Within SCAN+rVV10, CuAu-I ordered In0.5Ga0.5As in P-4m2, #115 (+2% axial strain in the [001] direction) (remark: doubtful: the gap is so narrow that the bands may be crossed or inverted) is found to have a calculated band gap of 0.0 eV. Measurements on In0.5Ga0.5As (alloy) find a band gap of 0.8 eV (polycrystal, 100 K, direct, n = 5e16 to 2.5e18 cm-3, photoconductivity).

Within r²SCAN+D3(BJ)-ATM, Ba2YO3F in P4/nmm, #129 is found to have a relative permittivity εr (electronic contribution, averaged over directions) of 3.466, an isotropically averaged refractive index n(λ → ∞) of 1.862 and a birefringence n∥ − n⊥ relative to the optic axis of -0.023.

Within r²SCAN, YVSe4 in I41/a is found to have an E_form of -1.1 eV per atom.

TaTi2InB in P4/mmm was studied in GGA-PBEsol, where its bulk modulus B equals 154 GPa.

RbLi2Sb in R-3m, #166 was studied in PET-MAD-S 1.6 (machine-learned potential) (remark: without LO-TO splitting), where its highest phonon wavenumber at q = 0 (without LO–TO splitting) equals 390 cm⁻¹.

Within HSE, Sc3RuAg2 in P4/mmm, #123 is found to have a single-crystal elastic constant C33 of 121.7 GPa, a single-crystal elastic constant C44 of 43.09 GPa, a Voigt-Reuss-Hill Poisson ratio ν_VRH of 0.306, a longitudinal acoustic velocity (polycrystalline average) of 4.851 km s⁻¹, a transverse acoustic velocity vT in polycrystalline form of 2.563 km s⁻¹ and an elastic Debye temperature θD of 320.3 K.

Within PET-OMAD-S (machine-learned potential), NaRhSe2 in R-3m, #166 is found to have an E_form of -0.7 eV per atom.

Within B1WC, GaAlNP in P3m1, #156 is found to have an average volume per atom of 15 Å³/atom.

Lu2C3N6 in R-3c was studied in r²SCAN (remark: without LO-TO splitting), where its highest phonon wavenumber at q = 0 (without LO–TO splitting) equals 2275 cm⁻¹. In the lab, Lu2C3N6 (R-3c) shows a highest zone-centre phonon of 2080 cm⁻¹ (infrared).

GaAl2BN4 in I-4 (-1% biaxial strain in the (001) plane) was studied in SOGGA, where its strain energy equals 2.068 meV per atom and its avg. in-plane stress (+ = tension) equals -3.472 GPa.

Within HSEsol+SOC, Ta3TiN2 in P3m1 is found to have a mean density of states in a window of roughly ±0.2 eV centred on EF of 0.334 states/eV per atom.

Within GGA-PBEsol, CaZn3SeTe3 in R3m (+0.8% biaxial strain in the (0001) plane) is found to have an average volume per atom of 30 Å³/atom.

Within HISS+SOC, Pt2AgCu5 in P4/mmm is found to have a mean density of states in a window of roughly ±0.2 eV centred on EF of 0.230 states/eV per atom.

Within r²SCAN, Zn2Ag2Al in I4/mmm, #139 is found to have a ρλ product along [001] of 11.15 10⁻¹⁶ Ω m².

Sc2Al2BiSb in I4mm, #107 was studied in GGA-PBEsol, where its average volume per atom equals 22 Å³/atom.

CoPd5 in P-62m, #189 (biaxial ε∥ = +2.25%, (10-10) plane) was studied in PBEsol+DMFT, where its highest long-lived on-site d-electron moment in the paramagnetic (PM) phase equals 1.951 μ_B, its maximum short-time (τ = 0) d-shell moment equals 2.067 μ_B and its quasiparticle mass enhancement factor m*/mb equals 2.264.

Within PET-OMAD-S (machine-learned potential), ordered Sc0.5In0.5N in Pmmn, #59 (remark: without LO-TO splitting) is found to have a highest phonon wavenumber at q = 0 (without LO–TO splitting) of 564 cm⁻¹.

ZnBiO2I in I4mm was studied in HSE, where its minimum optical phonon frequency ω_min at the Γ point (imaginary modes negative) equals 44.58 cm⁻¹.

V6WSn in Pm-3, #200 was studied in GGA-PBEsol, where its minimum optical phonon frequency ω_min at the Γ point (imaginary modes negative) equals 100.1 cm⁻¹, its electron-phonon coupling strength λ equals 0.372 and its electronic mean free path ℓ at 300 K equals 2.821 nm.

MgLaAuP2 in P3m1 was studied in r²SCAN, where its E_form equals -1.1 eV per atom.

Within HSE, CaIrRhO6 in P312, #149 is found to have a magnetic moment per atom of 0.4 μB/atom.

GaBiS4 in Cmmm, #65 was studied in SevenNet-l3i5 (machine-learned potential), where its E_form equals 0.0 eV per atom.

Within DFT-LDA, TiSi in Fm-3m is found to have a mean density of states in a window of roughly ±0.4 eV centred on EF of 0.353 states/eV per atom and an ω_max(Γ) of the simulation cell of 416.6 cm⁻¹.

MoNi4 in I4/m, #87 (biaxial ε∥ = -3%, (001) plane) was studied in r²SCAN, where its minimum optical phonon frequency ω_min at the Γ point (imaginary modes negative) equals 210.1 cm⁻¹.

Within r²SCAN+rVV10, WF5 (tungsten pentafluoride) in C2/c, #15 (biaxial ε∥ = +1.2%, (001) plane) is found to have a mean density of states in a window of roughly ±0.4 eV centred on EF of 0.545 states/eV per atom, a strain energy of 0.453 meV per atom and an avg. in-plane stress (+ = tension) of 0.442 GPa.

Within HSE, HfPt2Ga in P63/mmc (on the lattice of TiPt2Ga) is found to have a mean density of states in a window of roughly ±0.2 eV centred on EF of 0.308 states/eV per atom.

SrAgAsO4 in Cmcm, #63 was studied in MACE-MPA-0+D3(BJ) (machine-learned potential), where its E_form equals -1.8 eV per atom.

Sr6SnGeNF in F-43m was studied in PBEsol+D3(BJ), where its minimum optical phonon frequency ω_min at the Γ point (imaginary modes negative) equals -38.98 cm⁻¹.

SrIrZn2 in R3m, #160 was studied in r²SCAN, where its E_form equals -0.3 eV per atom.

SrAuSi in P6_3/mmc, #194 was studied in GGA-PBEsol, where its intrinsic resistivity at 300 K equals 30 μΩ·cm.

KMg3ZnPAs2 in Pmm2, #25 was studied in HSE, where its calculated band gap equals 1.7 eV.

Hf2PbSiO8 in Cmm2 was studied in mTASK, where its hole effective mass mh* harmonically averaged over directions equals 2.075 m_e.